Calculated properties

Co2ScO6 (cobalt scandium oxide) [P-31m, trigonal] was studied in PET-OMat-S (machine-learned potential), where its compression modulus equals 162 GPa.
Within r2SCAN, RuAuF6 [R-3] is found to have a highest spin magnetic moment among all atomic sites of 1.994 μB.
When Ge (Fd-3m) is measured, the volume is 22.64 Å³/atom (298 K, diffraction). hexagonal-diamond germanium [P63/mmc, hexagonal] was studied in MS-PBEl, where its cell volume per atom equals 23 Å^3/atom.
Within PBEsol+D3(BJ), cristobalite-type germania [P41212, tetragonal] (-0.8% axial strain in the [110] direction) is found to have an electron band mass of 0.41 m_e.
Within r²SCAN+SOC, Hf2Nb2WC5 [R3m] (+0.8% biaxial strain in the (0001) plane) is found to have a DOS near EF (about ±0.2 eV) of 0.259 states/eV per atom.
MoNb4Si3C8 [P3m1, trigonal] (-1.6% biaxial strain parallel to (0001)) was studied in PBEsol, where its DOS near EF (about ±0.4 eV) equals 0.462 states/eV per atom, its E(ε) − E(0) equals 7.444 meV/atom and its half-trace of the in-plane stress tensor (compression negative) equals -6.074 GPa.
Within MS-B86bl, NaCaIrH6 (sodium calcium iridium hydride) [P4/nmm, tetragonal] ((001) biaxial strain, ε∥ = +1.6%, ε⊥ = 0) is found to have an E(ε) − E(0) of 1.335 meV/atom and a half-trace of the in-plane stress tensor (compression negative) of 1.452 GPa.
ZrNiPdSi2 (zirconium nickel palladium silicide) [I-4m2, tetragonal] was studied in PBEsol, where its cell volume per atom equals 14 Å^3/atom.
Within PBEsol, Re2Zr2STe7 [P3m1, trigonal] (remark: doubtful: it includes the strain energy of another functional's geometry) is found to have a formation enthalpy of -0.3 eV per atom.
intermetallic Ni5Cu [P4/mmm, tetragonal] was studied in PBEsol+SOC, where its magnetization M equals 0.4 Bohr magnetons per atom.
Li2SnBr6 (lithium tin bromide) [P-31m, trigonal] was studied in rev-vdW-DF2 (remark: without LO-TO splitting), where its highest-frequency Γ mode without LO–TO splitting equals 281 cm⁻¹.
Within HSE06, intermetallic IrCo2AgAl4 [R-3m, rhombohedral] (remark: doubtful: the cells may be in different spin or electronic states, so their differences needn't come from the stated change) is found to have a cell volume per atom of 13 Å^3/atom.